Iridium incorporated on the niobium sublattice in CrB-type NbB (1 in 14) was studied in r2SCAN, where its substitutional energy equals 2.00 eV. The (100) surface of Na3CrO4 (I-42m) (5.0 Å film) was studied in r2SCAN+rVV10, where its maximum local spin moment equals 0.797 μB. Within r2SCAN, TaMo (110) (P4mm, No. 99) (6.8 Å film) is found to have a mean nearest-neighbour distance of 2.714 Å, an extent of the slab's atomic coordinates along the surface normal of 4.505 Å and a shortest interatomic distance of 2.660 Å. Within HSE06, silver incorporated on the zinc sublattice (site 1 of 3) in ZnSe (R3m, No. 160) (1 in 12) (remark: doubtful: it includes the strain energy of another functional's geometry) is found to have a substitutional energy of 2.43 eV. The neutral oxygen interstitial in NbPt (P4/mmm, No. 123) (32-atom cell, Nb-rich) was studied in MACE-MPA-0 (machine-learned potential), where its energy of formation equals -1.44 eV. Within PBEsol, Ag2CdSiSSe3 (Cm, No. 8) is found to have an E_form of -0.35 eV/atom. Pt3PdS8 (R-3m, No. 166) was studied in r2SCAN+D3(BJ), where its E_form equals -0.45 eV/atom. Within rVV10, an ultrathin sheet of In2Te5 (C2/m, No. 12) (2 layers) is found to have a cleaving energy of 0.41 J m⁻². Magnesium incorporated on the indium sublattice in SrAu2In (R-3m, No. 166) (1 in 8) was studied in PBEsol, where its DOS near EF (about ±0.4 eV) equals 0.461 states/eV per atom. Within r2SCAN, Ba6NO3F2 (C2/m, No. 12) is found to have an E_form of -2.52 eV/atom. Ti2MoGe6 (001) (C222, No. 21) (13.4 Å film) was studied in HSE12, where its work function equals 3.98 eV. Platinum incorporated on the nickel sublattice (site 4 of 5) in Ru2Co3Ni5 (P3m1, No. 156) (20% Pt) was studied in PBEsol, where its DOS near EF (about ±0.4 eV) equals 1.269 states/eV per atom, its spin polarization ratio near the Fermi energy equals -36.69 %, its total spin magnetic moment of the cell equals 7.069 μB and its maximum local spin moment equals 1.823 μB. Within HSE06, Ti3GeN (Cmcm, No. 63) is found to have a DOS near EF (about ±0.4 eV) of 0.393 states/eV per atom. Within r2SCAN, the (10-10) surface of Y2RuFe3 (P63/mmc) (4.4 Å film) is found to have a surface energy per unit area of 1.33 J m⁻². Aluminum incorporated on the gallium sublattice in CaAg3Ga2 (P6/mmm, No. 191) (1 in 12) was studied in r2SCAN, where its substitutional energy equals -0.05 eV. MgTe2 (Pnnm, No. 58) was studied in HISS+SOC, where its computed minimum direct energy gap equals 1.782 eV. Within r2SCAN, Hf2Au3 (110) (I4/mmm, No. 139) (9.8 Å film) is found to have a DOS near EF (about ±0.2 eV) of 0.501 states/eV per atom. Ge3Si3N8 (P-6, No. 174) was studied in M05, where its computed max. energy gap near EF equals 6.026 eV and its computed E_LUMO − E_HOMO equals 6.026 eV. Hf2Ir6B (Fm-3m, No. 225) was studied in HSE06, where its computed band gap Eg equals 0.00 eV. CaMnF6 (010) (C2/m, No. 12) (11.4 Å film) was studied in r2SCAN, where its magnetic moment equals 0.38 μ_B/atom. Measurements on BiNbO4 (P-1) find an optical gap of 3.36 eV (at an unstated temperature, by diffuse reflectance, on a polycrystal). The (110) surface of BiNbO4 (Cmc21) (7.6 Å film) was studied in HSE06 (remark: doubtful), where its computed minimum direct energy gap equals 3.994 eV. K2ScRuO6 (Fm-3m) was studied in HSE12s, where its DOS near EF (about ±0.4 eV) equals 0.353 states/eV per atom. Bi substituting for Hg (site 2 of 2) in Hg2Zn4S3Se3 (P3m1) (1 in 8) was studied in r2SCAN+D3(BJ), where its substitutional energy equals 1.41 eV. CaMnOS (100) (Cmc21, No. 36) (9.4 Å film) was studied in r2SCAN+rVV10 (remark: not the ground state), where its electron affinity χ equals 2.52 eV. Within HSE12s, the (10-10) surface of Ti3In3Al2 (P-62m) (12.8 Å film) is found to have a DOS near EF (about ±0.2 eV) of 0.438 states/eV per atom. Within HSE06, bismuth incorporated on the antimony sublattice in A15 V3Sb (1 in 8) is found to have a DOS near EF (about ±0.4 eV) of 0.345 states/eV per atom. Within HSE06, Al4As3Sb (Amm2, No. 38) is found to have a computed max. energy gap near EF of 1.563 eV and a computed E_LUMO − E_HOMO of 1.563 eV. Cadmium incorporated on the indium sublattice in MgAg2InF7 (Imma, No. 74) (1 in 4) was studied in SOGGA11, where its total spin magnetic moment of the cell equals 1 μB and its maximum local spin moment equals 0.296 μB. Y5PtZn4 (101) (P4/mmm, No. 123) (6.9 Å film) was studied in r2SCAN, where its mean nearest-neighbour distance equals 2.839 Å, its extent of the slab's atomic coordinates along the surface normal equals 6.159 Å and its shortest interatomic distance equals 2.682 Å. MgCdSSe (P4/mmm, No. 123) was studied in r2SCAN+SOC (remark: doubtful: it includes the strain energy of another functional's geometry), where its E_form equals -1.10 eV/atom. Sr substituting for Ba in BaCoSi2 (Pmmn) (1 in 8) was studied in r2SCAN, where its DOS near EF (about ±0.4 eV) equals 0.503 states/eV per atom. Al3GaP2As2 (I4/mmm) was studied in PBEsol, where its DOS near EF (about ±0.4 eV) equals 0.404 states/eV per atom and its energy of mixing ΔE_mix (reference states: Al2PAs and Ga2PAs, both in space group P4/mmm) equals 10.98 meV/atom.